First-principles data

In experiments on unstrained BeTe (F-43m), the smallest direct gap is 4.1 eV (298 K).
Q: What does HSEsol give for wurtzite BeTe ((0001) biaxial strain, ε = -1.5%)?
A: The computed minimum direct band gap is 3.642 eV.

Q: What does GLLB-SC give for MgS3Ti [P1] (under +2.25% shear between [100] and [010]) (remark: doubtful: the differences between the cells may be largely numerical noise or rounding)?
A: The computed minimum direct band gap is 0.840 eV.

Q: What does PBEsol give for Ag3Br2I [I4/mmm]?
A: The computed minimum direct band gap is 2.422 eV.

Q: What does HSE06 give for O6PbSrTiZr [I-4]?
A: The computed minimum direct band gap is 3.931 eV.

In the lab, unstrained AsGa (cubic, F-43m) shows a band gap of 1.4 eV (298 K).
Q: What does HSE06@PBE give for wurtzite AsGa (under uniaxial strain of -1.5% in the [11-20] direction)?
A: The computed minimum direct band gap is 1.345 eV.

Task: estimate the HSE06@PBE result for a free-standing 2D crystal of ordered In0.75Ga0.25Se0.75S0.25 (under an in-plane biaxial strain of -1.2%).
Answer: computed minimum direct band gap 2.767 eV

As measured, BaTiO3 (Pm-3m) has a band gap of 3.41 eV (thermal gap from high-temperature equilibrium conductivity (above 600 C), conductivity minimum vs PO2).
Q: What does GW (G0W0@PBEsol) give for cubic BaTiO3 [Pm-3m]?
A: The computed minimum direct band gap is 3.294 eV.

Measurements on unstrained CSi (3C, F-43m) find a smallest direct gap of 5.8 eV (X5v-X1c critical point transition, assigned with band calculation, reflectivity).
Q: What does HSE06@PBE give for 8H-CSi ((0001) biaxial strain, ε = -0.75%)?
A: The computed minimum direct band gap is 3.900 eV.

Task: estimate the HSE06@PBE result for a free-standing 2D crystal of S5SeSn3.
Answer: computed minimum direct band gap 1.904 eV

Task: estimate the r2SCAN result for zincblende Si0.5Ge0.5 [F-43m].
Answer: computed minimum direct band gap 2.075 eV

Q: What does PBE give for Sr2OCl2 [Cmmm] (at 1.5 GPa)?
A: The computed minimum direct band gap is 3.833 eV.

When BN (hexagonal (layered), P63/mmc) is measured, the smallest direct gap is 6.42 eV (film, 300 K, photocurrent excitation spectroscopy).
Task: estimate the PBE0@PBE result for hexagonal BN ((0001) biaxial strain, ε = -1.2%).
Answer: computed minimum direct band gap 5.663 eV

Q: What does LDA give for Sn2SSe [Amm2] (at 1 GPa)?
A: The computed minimum direct band gap is 0.370 eV.

Q: What does LDA give for ordered Sc0.5Al0.5BN2 [P3m1]?
A: The computed minimum direct band gap is 2.180 eV.

Task: estimate the PBE0@PBE result for ordered Ge0.5Si0.5O2 [I-4] ((110) biaxial strain, ε = +2.4%).
Answer: computed minimum direct band gap 7.473 eV

Q: What does HSE06 give for ordered Hf0.5Ti0.5O2 [P-4m2]?
A: The computed minimum direct band gap is 3.915 eV.